First-principles data

Crystal & Symmetry & Case & Method & Cell volume per atom [Å³/atom] & lab value \\
\hline
tetragonal MnGa$_{2}$Se$_{4}$ (manganese gallium selenide) & I$\bar{4}$2m, no. 121 & -2.4% biaxial strain parallel to (001) & SevenNet-0 (machine-learned potential) & 25.0 & unstrained MnGa2Se4 (I-4): volume = 24.76 Å³/atom (diffraction) \\
rock-salt calcium sulfide & Fm$\bar{3}$m, no. 225 & -1.5% biaxial strain parallel to (001) & PBE & 22.7 & unstrained CaS (Fm-3m): volume = 23.03 Å³/atom (diffraction) \\
NaCl-type copper(I) chloride & - & - & PBE+D3(BJ) & 16.1 & CuCl (P63mc): volume = 21.25 Å³/atom (diffraction) \\
trigonal Sn$_{2}$SiGe$_{3}$ & P3m1, no. 156 & +0.75% biaxial strain parallel to (0001) & PET-OMAD-S (machine-learned potential) & 26.3 & - \\
rhombohedral YGa$_{4}$N$_{5}$ & R$\bar{3}$m, no. 166 & - & PBEsol & 10.4 & - \\
cubic CdTaO$_{3}$ & Pm$\bar{3}$m, no. 221 & - & PBE & 13.1 & - \\
half-Heusler ScPtSb & - & - & r²SCAN & 21.4 & - \\
orthorhombic Al$_{3}$As$_{2}$Sb & Imm2, no. 44 & - & PBEsol & 24.9 & - \\
tetragonal Pb$_{2}$ZrTiO$_{6}$ (PZT 50/50) & I4/m, no. 87 & +3% biaxial strain parallel to (001) & PBEsol & 13.5 & - \\
CsCl-type MgPd & - & - & SevenNet-0 (machine-learned potential) & 16.2 & volume = 15.19 Å³/atom (diffraction) \\
monoclinic zirconia & - & - & rigid-ion Morse (force field) & 11.8 & volume = 11.74 Å³/atom (diffraction) \\
hexagonal CoZnO$_{2}$ & P$\bar{6}$m2, no. 187 & - & PBEsol & 11.1 & - \\
monoclinic Zr$_{2}$CN & C2/c, no. 15 & - & SevenNet-0 (machine-learned potential) & 12.8 & - \\
L12 Pt$_{3}$Ga & - & - & PBE+rVV10L & 15.1 & Pt3Ga (P4/mbm): volume = 14.76 Å³/atom (diffraction) \\
tetragonal TiVO$_{4}$ & P$\bar{4}$2$_{1}$m, no. 113 & uniaxial strain ∥ [001]: -1% & PBEsol & 9.9 & - \\
orthorhombic CsCuCl$_{3}$ (cesium copper trichloride) & C222$_{1}$, no. 20 & -1% biaxial strain parallel to (001) & BLYP+D3 & 28.6 & unstrained CsCuCl3 (P6122): volume = 26.94 Å³/atom (diffraction) \\